Computed values

Compound & Space group & System & Method & Remark & Volume [Å³/atom] & experiment \\
\hline
monoclinic barium strontium calcium sulfide (Ba$_2$SrCaS$_4$) & P2/m, no. 10 & - & HSE06 & - & 29.0 & - \\
Y4RhTe3 & Cmmm & - & SevenNet-l3i5 (machine-learned potential) & - & 29.2 & - \\
monoclinic magnesium cadmium zinc oxide (MgCd$_2$Zn$_2$O$_5$) & Cm, no. 8 & - & BEEF-vdW & - & 14.2 & - \\
wurtzite CdTe & P63mc & - & rSCAN & - & 35.3 & CdTe (F-43m): volume 34.01 Å³/atom (diffraction) \\
orthorhombic cesium thallium bromide (Cs$_2$TlBr$_3$) & Immm, no. 71 & - & mBEEF & - & 46.5 & - \\
monoclinic sodium copper fluoride (Na$_2$CuF$_4$) & P2$_1$/c, no. 14 & (010)-plane biaxial strain: +2.4% & PET-OMat-S (machine-learned potential) & - & 13.2 & unstrained Na2CuF4 (P21/c): volume 12.26 Å³/atom (diffraction) \\
orthorhombic strontium bismuth sulfide (SrBi$_2$S$_4$) & Cmcm, no. 63 & - & r2SCAN & - & 26.4 & - \\
orthorhombic Ta$_5$Nb$_5$Mn$_2$ intermetallic & Pmm2, no. 25 & Pmm2 ordering, 34% unlike pairs & MACE-MPA-0 (machine-learned potential) & - & 17.0 & - \\
trigonal aluminum indium nitride (Al$_9$In$_3$N$_2$) & P$\bar{3}$m1, no. 164 & - & r2SCAN+D3(BJ) & - & 17.1 & - \\
orthorhombic Mn$_6$CoPtNi$_4$ intermetallic & Amm2, no. 38 & - & PET-OMat-S (machine-learned potential) & - & 12.8 & - \\
orthorhombic MoAl intermetallic & Pmma, no. 51 & - & OFR2 & - & 15.0 & - \\
cubic Fe (iron) & Fm$\bar{3}$m, no. 225 & - & PET-OMat-S (machine-learned potential) & - & 10.3 & volume 11.58 Å³/atom (diffraction) \\
trigonal Bi$_2$Se$_2$ICl & P3m1, no. 156 & - & HSE06+D3 & - & 32.9 & - \\
trigonal ZrTaSe$_2$Te$_2$ & P$\bar{3}$m1, no. 164 & under 1 GPa pressure & HSE06+D3(BJ) & - & 23.3 & - \\
tetragonal magnesium tin sulfide (MgSnS$_2$) & P4/mmm, no. 123 & - & r2SCAN & - & 21.4 & - \\
HgZn5S5Se & P3m1 & - & r2SCAN & - & 21.1 & - \\
hexagonal TiSiC$_2$ & P6$_3$mc, no. 186 & -1.5% [11$\bar{2}$0] uniaxial strain & MACE-MPA-0 (machine-learned potential) & - & 11.8 & - \\
tetragonal Cs$_2$FeBrF$_6$ & I4/mmm, no. 139 & FM ordering & PBEsol & doubtful: the cells may differ in a second way, such as a distortion that only some of them made, so their differences needn't come from the stated change & 19.8 & - \\
orthorhombic VNO$_2$F$_6$ & Cmmm, no. 65 & under 2 GPa pressure & r2SCAN+D3(BJ) & - & 11.2 & - \\
cubic TaPt$_3$ intermetallic & Pm$\bar{3}$m, no. 221 & - & PBEsol & - & 15.4 & TaPt3 (Pmmn): volume 15.39 Å³/atom (diffraction) \\
W2CoNiSi2 & R-3m & - & r2SCAN & - & 14.5 & - \\
rhombohedral Zn$_2$STe & R3m, no. 160 & - & SevenNet-l3i5 (machine-learned potential) & - & 25.0 & - \\
tetragonal Pb$_2$SnO$_4$ (lead-tin yellow type I) & I4/mmm, no. 139 & under 3 GPa pressure & vdW-DF-cx & - & 15.2 & - \\
tetragonal Ru$_5$Pt$_4$ intermetallic & I4/mmm, no. 139 & +1% [110] uniaxial strain & SevenNet-l3i5 (machine-learned potential) & - & 14.7 & - \\
orthorhombic Zr$_3$Ta$_3$Ir$_2$ intermetallic & Pmm2, no. 25 & - & HSE06 & - & 18.1 & - \\
AgSn2InTe4 & Cmmm & - & PBEsol & - & 28.4 & - \\
monoclinic calcium silver zinc silicide (CaAgZnSi$_2$) & C2, no. 5 & - & r2SCAN+SOC & - & 18.4 & - \\
NiAs-type VS & P63/mmc & at 7.5 GPa & AM05 & - & 12.2 & VS (P63/mmc) at ambient pressure: volume 14.21 Å³/atom (diffraction) \\
MgScNO & Pbcm & - & HSE06 & - & 12.3 & - \\
cubic BaSrZrTiO$_6$ & F$\bar{4}$3m, no. 216 & +3% [001] uniaxial strain & rigid-ion Morse (force field) & - & 13.6 & - \\
trigonal hafnium molybdenum vanadium sulfide (HfMoVS$_6$) & P312, no. 149 & - & r2SCAN+D3(BJ) & - & 19.4 & - \\
rhombohedral InGa$_3$BP$_5$ & R3m, no. 160 & (11$\bar{2}$0)-plane biaxial strain: -0.75% & HSE06 & - & 19.3 & - \\